Q: What does PBE give for ZrAs (space group Fm-3m)?
A: The volume is 20.5 Å3/atom.
As measured, ZrAs (P63/mmc) has a volume of 20.16 Å³/atom (diffraction).

Q: What does PBE give for orthorhombic BaSnHf2O6 (space group Amm2, #38) (under uniaxial strain of +1.5% in the [100] direction)?
A: The volume is 15.0 Å3/atom.

Q: What does PET-OMAD-S (machine-learned potential) give for cubic YPb3 (space group Pm-3m, #221) (at 10 GPa)?
A: The volume is 24.4 Å3/atom.
Measurements on YPb3 (Pm-3m) at ambient pressure find a volume of 27.89 Å³/atom (diffraction).

Task: estimate the optB88-vdW result for orthorhombic GaAlO3 (space group Imma, #74).
Answer: volume 9.3 Å3/atom

Task: estimate the PBE result for hexagonal MoRe3 (space group P-6m2, #187).
Answer: volume 15.2 Å3/atom

Q: What does PBEsol give for trigonal Ga5AlSb6 (space group P3m1, #156) (biaxial ε∥ = -1.5%, (11-20) plane)?
A: The volume is 28.1 Å3/atom.

Q: What does PBE give for orthorhombic La3Ni4Si4 (space group Immm, #71)?
A: The volume is 18.5 Å3/atom.

Task: estimate the PBE result for HfO2 (space group Pca21).
Answer: volume 11.2 Å3/atom
As measured, HfO2 (P21/c) has a volume of 11.53 Å³/atom (diffraction).

Q: What does PET-MAD-S 1.6 (machine-learned potential) give for GeSi2N4 (space group Pm) (+3% biaxial strain in the (001) plane)?
A: The volume is 11.4 Å3/atom.

Task: estimate the LAK result for SnSi7 (space group Amm2) (-2% biaxial strain in the (001) plane).
Answer: volume 21.6 Å3/atom

Task: estimate the PET-MAD-S 1.6 (machine-learned potential) result for monoclinic HfTi2TaSi8 (space group Pm, #6) (at 8 GPa).
Answer: volume 14.0 Å3/atom

Task: estimate the PBEsol result for trigonal Zr2CN (space group P3m1, #156).
Answer: volume 12.3 Å3/atom

Q: What does SevenNet-l3i5+D3(BJ) (machine-learned potential) give for anti-Ruddlesden-Popper Sr4P2O?
A: The volume is 25.9 Å3/atom.

Q: What does PET-OMAD-S (machine-learned potential) give for orthorhombic ordered ScGa0.5Al0.5 (space group Cmmm, #65) (biaxial ε∥ = +0.8%, (100) plane)?
A: The volume is 18.6 Å3/atom.

Task: estimate the PET-OMat-S (machine-learned potential) result for CaMnBi2 (space group P4/nmm) (-3% biaxial strain in the (110) plane).
Answer: volume 26.8 Å3/atom
Experiment gives unstrained CaMnBi2 (P4/nmm) a volume of 28.05 Å³/atom (diffraction).

Q: What does PBE give for rhombohedral MgScAlO4 (space group R3m, #160) (under uniaxial strain of -1.6% in the [11-20] direction)?
A: The volume is 11.1 Å3/atom.

Task: estimate the PET-OMat-S (machine-learned potential) result for SiC (space group Cm).
Answer: volume 10.7 Å3/atom
As measured, SiC (R3m) has a volume of 10.33 Å³/atom (diffraction).

Q: What does r²SCAN give for MgSiN2 (space group P3m1)?
A: The volume is 10.8 Å3/atom.

Task: estimate the TPSS result for monoclinic ordered In0.75Al0.25N (space group Cm, #8) (biaxial ε∥ = -1.5%, (001) plane).
Answer: volume 14.2 Å3/atom

Q: What does PBE give for rhombohedral Ta5Al2C3 (space group R-3m, #166) (biaxial ε∥ = +1%, (0001) plane)?
A: The volume is 14.0 Å3/atom.

Task: estimate the PET-MAD-S 1.6 (machine-learned potential) result for SrMg2Al (space group P4/mmm).
Answer: volume 26.6 Å3/atom

Task: estimate the rev-vdW-DF2 result for trigonal Hf2ZrSe4Te2 (space group P3m1, #156) (biaxial ε∥ = -1%, (0001) plane).
Answer: volume 26.0 Å3/atom

Q: What does PBE give for cubic NaBaTiBiO6 (space group F-43m, #216) (under uniaxial strain of -1% in the [001] direction)?
A: The volume is 13.6 Å3/atom.

Task: estimate the r²SCAN result for stannite Cu2ZnGeSe4 (space group I-42m).
Answer: volume 21.8 Å3/atom
When it is measured, the volume is 21.73 Å³/atom (diffraction).